Calculated properties

Crystal	Space group	Case	Functional	Volume [Å3/atom]	expt.
InAlPAs	No. 25	-	r²SCAN+D4	24.0	-
InGa7Sb8	F-43m	-	PET-OMat-S (machine-learned potential)	30.8	-
TaRu3Zn2	P4/mmm	-	MACE-MPA-0 (machine-learned potential)	14.7	-
CdHgZn5O7	No. 160	-	HSE06	13.2	-
Sn6Si3Ge	No. 160	under 1.5 GPa	r2SCAN	28.3	-
WPt2	No. 71	-	rev-vdW-DF2	15.3	-
MgSc2Te4	No. 166	-	r²SCAN+rVV10+SOC	28.9	-
Ti3Te	Cmcm	-	OFR2	18.2	-
MgLa2Y	No. 123	-	HSE06	33.8	-
NaCl-type BaTe	-	-	SCAN+rVV10	43.4	volume = 42.62 Å³/atom (diffraction)
Hf2Mo3Pt	No. 166	-	rev-vdW-DF2	17.6	-
Y2N	I41/amd	-	vdW-DF-cx	20.2	-
In6BiPt3	No. 8	-	HSE06	24.1	-
SrAg5	No. 216	under 2 GPa	OFR2	19.7	SrAg5 (P6/mmm) at ambient pressure: volume = 21.29 Å³/atom (diffraction)
V3Mo2	No. 166	under uniaxial strain of -0.75% in the [0001] direction	r2SCAN	14.1	-
RhPt2Zn	No. 12	-	PBEsol	14.1	-